compound	symmetry	case	theory	remark	magnetic moment per atom [μB per atom]	experiment
Er1 Li1 Se2	R-3m	biaxial ε_∥ = -1.2%, (0001) plane	r2SCAN	-	0.8	-
Co2 Cu2 N1	P4/mmm	-	PBEsol	-	0.6	-
Fe1 Ge1 Sc1	P-62m	-	r2SCAN	-	0.9	-
Fe4 La1 Sb12	Im-3	-	PBE	-	0.1	-
Co2 Rh1 Ru1	P3m1	biaxial ε_∥ = +0.75%, (0001) plane	PW91	-	0.8	-
Re2 Se1 Te3	P3m1	-	PBE	-	0.1	-
Br3 Cr1 In1	P21/c	-	PBE	-	0.8	-
Hf2 Se8 Sn1 V1	P-3m1	-	PBE+D3(BJ)	-	0.1	-
Co2 Fe5 Ni1 Pd2	Amm2	-2% axial strain in the [100] direction	PBEsol	-	1.8	-
Mn2VPb2O8	P21/m	-	r2SCAN	-	0.5	-
Ga1 Mn1 Ni2	Fm-3m	+1.5% axial strain along [111] at fixed cross-section	PBEsol	-	1.0	unstrained Ga1 Mn1 Ni2 (Fm-3m): saturation moment per atom 1.05 μB
Fe1 Mn1 Ta2	P4/mmm	-	PBE	-	0.2	-
F8 K3 V1	Cmcm	-	r2SCAN	-	0.0	-
Ba1 Mo1 O8 P2	C2/m	-2% axial strain in the [001] direction	LDA	-	0.2	-
Ca1 Ni4 O8	R-3m	-	PBE	-	0.1	-
B2 CoFe	-	-	PBEsol	-	2.2	saturation moment per atom 2.42 μB (magnetization)
Fe1 O6 Sr2 Ta1	P4/mmm	-	PBEsol	-	0.3	-
Fe1 Pt3 Zr2	R-3m	-	PBEsol	doubtful	0.3	-
Fe4N	Pm-3m	-	PBEsol	-	1.5	saturation moment per atom 1.77 μB (γ′, antiperovskite, 0 K)
O6 Ru1 Sr2 Zr1	I4/m	+2.4% axial strain along [001] at fixed cross-section	PBE	-	0.2	-
W3ReSe8	P-6m2	-	LDA	-	0.0	-
Cr8 Mn1 Ni3 O16	Pmm2	-	PBE+U	-	0.1	-
Ag1 Co2 Ir1	P4/mmm	at the lattice parameters of TaCo2Ag	PBE	-	1.2	-
Li1 Mg14 Ti1	Amm2	-	PBEsol	-	0.0	-